Simulation summary

Q: What does HSE06 hybrid DFT give for rock-salt SrO (Fm-3m)?
A: The calculated band gap is 4.7 eV.
When SrO (Fm-3m) is measured, the band gap is 5.8 eV.

Q: What does PBEsol+DMFT give for Ru3Co4Ga (P4/mmm)?
A: The largest lasting moment of a d shell in the paramagnet is 0.363 μB, the largest instantaneous moment of a d shell is 1.559 μB and the mass enhancement of the quasiparticles is 1.536.

Q: What does SevenNet-l3i5 (machine-learned potential) give for Mg3Ga2O6 (R3m)?
A: The volume is 11 Å³/atom.

Task: estimate the optB88-vdW result for P3Se3O2 (I4/mmm).
Answer: calculated band gap 0.0 eV

Task: estimate the HSE06 hybrid DFT result for BaSeF6 (C2) (lattice fixed to that of BaSF6).
Answer: calculated smallest direct gap 6.264 eV and median energy of the optical transitions 11.61 eV

Q: What does DFT-LDA give for RbI (R3m)?
A: The calculated band gap is 3.3 eV.
When RbI (rocksalt, Fm-3m) is measured, the band gap is 6.1 eV.

Q: What does HSE06 hybrid DFT give for SnGe4S2Te3 (Cm)?
A: The calculated band gap is 0.5 eV.

Q: What does r2SCAN0 give for NaSnAs (P63mc)?
A: The calculated band gap is 1.5 eV.
Measurements on NaSnAs (P63mc) find a band gap of 0.65 eV (powder, diffuse reflectance).

Task: estimate the mBEEF result for Fe10InSn (C2/m).
Answer: net moment 2.2 μB/atom

Task: estimate the PET-OMat-S (machine-learned potential) result for YPt2Sb (P63/mmc).
Answer: bulk modulus 118 GPa

Task: estimate the HSE06 hybrid DFT result for LuBrClI (P-1) (lattice fixed to that of LaBrClI).
Answer: calculated smallest direct gap 3.674 eV

Q: What does r2SCAN meta-GGA give for RbAg2TlSe2 (C2/m)?
A: The volume is 28 Å³/atom.